Calculated properties

formula & space group & system & method & remark & result & experimental value \\
\hline
B1 scandium mononitride & - & (001) biaxial strain, ε = +0.75% & PW91 & - & volume 11.6 Å³/atom & unstrained ScN (Fm-3m): volume 10.94 Å³/atom (diffraction) \\
sodium hydrogen fluoride & R$\bar{3}$m & external pressure of 2 GPa & DFT (PBEsol) & - & bulk modulus 45 GPa & - \\
ordered GaP$_{0.5}$As$_{0.5}$ & R$\bar{3}$m & - & DFT (PBEsol) & - & lowest optical phonon at the zone centre (negative if imaginary) 100.5 cm⁻¹ & - \\
carborundum & P$\bar{6}$m2 & (0001) biaxial strain, ε = -1.5% & r2SCAN+rVV10 & - & volume 13.6 Å³/atom & unstrained SiC (24-layer polytype, R3m): volume 10.37 Å³/atom (diffraction) \\
zinc indium selenide & I$\bar{4}$ & - & mBJ & - & mean electron effective mass 0.20 m_e & - \\
Li2CaPbO4 & I-42m & - & DFT (PBEsol) & - & lowest optical phonon at the zone centre (negative if imaginary) 174.8 cm⁻¹; mean electronic relative permittivity 4.658; long-wavelength refractive index (mean over directions) 2.158 & - \\
In$_{2}$BAsSb$_{2}$ & I$\bar{4}$m2 & - & DFT (r2SCAN) & - & density of states within about 0.2 eV of the Fermi level 0.058 states/eV per atom & - \\
wurtzite InN & P63mc & at 3 GPa & DFT (PBEsol) & - & elastic constant C44 46.95 GPa; Poisson's ratio (Hill average) 0.341; longitudinal speed of sound in a polycrystal 5.576 km/s; transverse speed of sound in a polycrystal 2.736 km/s; elastic Debye temperature 369.5 K & InN (P63mc): C44 55 GPa (film, grazing-incidence inelastic x-ray scattering); InN (P63mc) at ambient pressure: Debye temperature 660 K (calorimetric, fit over narrow temperature range, heat capacity Debye fit) \\
L12 Ti3Al & Pm-3m & - & DFT (PBEsol) & - & density 4.424 g/cm³; mean distance to the nearest neighbour 2.829 Å; lattice constant a 4.001 Å; mean distance from Al to its 12 nearest neighbours 2.829 Å; mean distance from Ti to its 12 nearest neighbours 2.829 Å & Ti3Al (P63/mmc): density 4.2 g/cm³ \\
AlBN$_{2}$ & Cm & (001) biaxial strain, ε = +0.5% & rev-vdW-DF2 & - & volume 9.2 Å³/atom & - \\
δ-AuSn & P63/mmc & +3% biaxial strain in the (11-20) plane & DFT (r2SCAN) & - & density of states within about 0.2 eV of the Fermi level 0.330 states/eV per atom; mean Fermi velocity 11.49 10⁵ m/s; mean in-plane stress, positive in tension 2.634 GPa & - \\
Hf$_{2}$TiTaN$_{4}$ & I$\bar{4}$m2 & - & PET-MAD-S 1.6 (machine-learned potential) & - & formation energy -1.71 eV/atom & - \\
spinel zinc gallium oxide & - & - & GLLB-SC & - & theoretical band gap 4.68 eV & - \\
IrCuAl$_{2}$ & P4/mmm & - & DFT (PBEsol) & - & density of states within about 0.2 eV of the Fermi level 0.266 states/eV per atom; mean Fermi velocity 7.203 10⁵ m/s; shear modulus (Hill average) 82.38 GPa; Young's modulus (Hill average) 214.6 GPa; elastic constant C11 266.8 GPa; elastic constant C12 134.5 GPa & - \\
C15 CaNi2 & Fd-3m & - & DFT (PBE) & - & density of states within about 0.2 eV of the Fermi level 0.952 states/eV per atom & - \\
rhombohedral elemental antimony & R$\bar{3}$m & (10$\bar{1}$0) biaxial strain, ε = -1.5% & DFT (PBEsol) & doubtful & Drude plasma energy (mean over directions) 2.946 eV; resistivity times mean free path, ρλ (mean over directions) 57.92 10⁻¹⁶ Ω m² & - \\